Calculated properties

With DFT-r2SCAN, we obtain for Na2ScZrS4 (P2/m, No. 10) a heat of formation of -1.87 eV/atom.

Calculations on BaSiP2 (I-42d, No. 122) with r2SCAN+rVV10 yield a shear modulus G of 32.7 GPa, an E of 83.1 GPa, a Poisson's ratio (μ) of 0.27, a ρ_calc of 3.87 g/cm³, a modulus of hydrostatic compression of 55.5 GPa and an elastic anisotropy (universal index) of 0.42.

Calculations on VSe2 (C2/m, No. 12) with r2SCAN+rVV10 yield a resistivity × MFP, worst axis of 465 ×10⁻¹⁶ Ω m² and a spin polarization of the current of -38 %.

Experiment gives C2H7N11 (P-1) a volume of 10.09 Å³/atom (200 K, diffraction). Calculations on C2H7N11 (P-1, No. 2) with r2SCAN+rVV10 yield an atomic volume of 9.5 Å³ per atom.

Calculations on Ag2RhV2Se6 (P-1, No. 2) with r2SCAN shifted to the HSE06 gap yield a calculated E_onset − Eg of 0.28 eV, a photon energy hν at the 10 per micron onset of direct absorption of 1.86 eV, a direct-transition absorption coefficient α(589 nm) of 13 per μm and an ideal solar cell efficiency for a 0.5 μm thick absorber with direct absorption only of 24.9 %.

Calculations on Zr3TaFe4 (P4/mmm) with DFT-r2SCAN yield a modulus of the Fe atomic spin moment with SO coupling of 1.47 μ_B.

With DFT-HSE06, we obtain for Sr2MnGaO5 (Fmmm, No. 69) a calculated bandgap energy of 2.95 eV.

With DFT-r2SCAN, we obtain for Sc4NbN5 (Immm) a shear modulus G of 179 GPa, an E of 430 GPa, a Poisson's ratio (μ) of 0.20, a ρ_calc of 5.12 g/cm³, a modulus of hydrostatic compression of 237 GPa and an elastic anisotropy (universal index) of 0.01.

With r2SCAN shifted to the HSE06 gap, we obtain for KScO2 (P6_3/mmc, No. 194) a photon energy hν at the 1 per micron onset of direct absorption of 6.03 eV, a calculated E_onset − Eg of 0.55 eV, a photon energy hν at the 10 per micron onset of direct absorption of 6.18 eV, a direct-transition absorption coefficient α(589 nm) of 0.00 per μm and an ideal solar cell efficiency for a 0.5 μm thick absorber with direct absorption only of 0.0 %.

With DFT-r2SCAN, we obtain for LaPt4Sn12 (Im-3) a 5s-projected electron count per Sn site in the occupied bands of 1.5, an occupied Sn 5s band center relative to the Fermi level of -7.11 eV, a 5p-projected electron count per Sn site in the occupied bands of 2.5 and an occupied Sn 5p band center relative to the Fermi level of -2.92 eV.

Calculations on Sc6As3Se2S (C2/m, No. 12) with DFT-r2SCAN yield a real part of the dielectric function at 633 nm of 5.8 and an Im(ε) at 633 nm of 5.1.

With DFT-r2SCAN, we obtain for the 99Ru Mössbauer parameters of Ca3RuIn3Sn2 (P-62m, No. 189) a Ru IS vs. Ru metal of -0.48 mm/s, an e²qQ for Ru of 0.07 mm/s, a principal component of the electric field gradient at the ruthenium site of 0.92 ×10²¹ V/m² and an EFG asymmetry (Ru) of 0.02.